Computed values

We ran DFT-LDA on VCu<sub>2</sub>TeS<sub>3</sub> [Cm] (ε<sub>biax</sub> = +1.5% in the (001) plane) and found that its DOS within ~0.2 eV of E<sub>F</sub> is 0.538 states/eV per atom.
When AlZnTi<sub>2</sub> [I4/mmm] is calculated with DFT (PBEsol), the compression modulus is 120 GPa.
When fluorite-type lutetium dihydride [Fm-3m] (+1.5% [001]/[110] shear strain) is calculated with DFT (PBEsol), the DOS within ~0.2 eV of E<sub>F</sub> is 0.192 states/eV per atom, the mean magnitude of the group velocity on the Fermi surface is 7.198 10⁵ m/s, the direction-averaged Drude plasma frequency is 5.130 eV, the directionally averaged resistivity–mean free path product is 13.75 10⁻¹⁶ Ω m², the E<sub>strained</sub> − E<sub>unstrained</sub> is 0.560 meV/atom and the shearing stress is 1.186 GPa.
As measured, unstrained In (I4/mmm) has a plasma energy of 10.9 eV (unrestricted Drude plus two-Lorentz fit). When indium metal (In) [I4/mmm] (+2% strain applied along the [001] axis) is calculated with r2SCAN+SOC, the DOS within ~0.2 eV of E<sub>F</sub> is 0.394 states/eV per atom, the mean magnitude of the group velocity on the Fermi surface is 16.35 10⁵ m/s, the direction-averaged Drude plasma frequency is 10.55 eV, the free-carrier plasma energy in the ab plane is 10.41 eV, the unscreened plasma frequency along c is 10.82 eV and the directionally averaged resistivity–mean free path product is 7.501 10⁻¹⁶ Ω m².
When GaInRbCsO<sub>4</sub> [I-4] is calculated with MACE-MPA-0 (machine-learned potential), the compression modulus is 51 GPa.
When VP (P63/mmc) is measured, the volume is 13.62 Å³/atom (diffraction). We ran MS2 on NiAs-type vanadium monophosphide (initial structure: NiAs type) and found that its atomic volume is 13.3 Å³/atom.
When Rh<sub>9</sub>CrTa<sub>2</sub> [P-3m1] is calculated with DFT (PBEsol), the net magnetic moment μ is 0.08 μB per atom.
We ran rVV10 on Al<sub>3</sub>InTe<sub>4</sub> [P6<sub>3</sub>mc] (remark: without LO-TO splitting) and found that its ω<sub>max</sub>(Γ) is 414 cm^-1.
When aluminium niobate (AlNbO<sub>4</sub>) [F-43m] is calculated with r2SCAN+D3(BJ)-ATM, the lowest Γ-point phonon frequency excluding acoustic modes (imaginary reported as negative) is 29.07 cm^-1, the mean electronic dielectric constant ε<sub>∞</sub> is 2.224, the n<sub>∞</sub> (orientational average) is 1.491 and the double refraction (n<sub>e</sub> − n<sub>o</sub>) is 0.000.
We ran PET-MAD-S 1.6 (machine-learned potential) on Y<sub>2</sub>GaScInN<sub>5</sub> [Cm] (remark: without LO-TO splitting) and found that its ω<sub>max</sub>(Γ) is 638 cm^-1.
We ran DFT (PBEsol) on PbNi<sub>2</sub>Sc [Fm-3m] and found that its ΔE<sub>f</sub> is -0.33 eV per atom.
When Cu2Ge [Fm-3m] is calculated with SCAN, the atomic volume is 14.6 Å³/atom.
We ran r2SCAN+D3(BJ)-ATM on Sn<sub>2</sub>BiNaO<sub>6</sub> [R3] and found that its lowest Γ-point phonon frequency excluding acoustic modes (imaginary reported as negative) is 124.1 cm^-1, its mean electronic dielectric constant ε<sub>∞</sub> is 4.574, its n<sub>∞</sub> (orientational average) is 2.139 and its double refraction (n<sub>e</sub> − n<sub>o</sub>) is -0.077.
When Pt<sub>5</sub>TiP [P4/mmm] is calculated with r2SCAN meta-GGA, the lattice parameter a is 3.933 Å, the cell length c is 6.877 Å, the theoretical density is 16.46 g/cm³, the average nearest-neighbor distance ⟨d<sub>NN</sub>⟩ is 2.546 Å, the shortest bond length from Pt to its first coordination sphere is 2.452 Å and the longest Pt–neighbour distance in the first coordination sphere is 2.786 Å.
We ran MACE-MPA-0 (machine-learned potential) on IrCoHf<sub>2</sub>La [Cmcm] and found that its compression modulus is 94 GPa.
When Ag4ICl3 [Pm-3m] is calculated with HLE16, the mean electronic dielectric constant ε<sub>∞</sub> is 3.649, the n<sub>∞</sub> (orientational average) is 1.910 and the double refraction (n<sub>e</sub> − n<sub>o</sub>) is 0.000.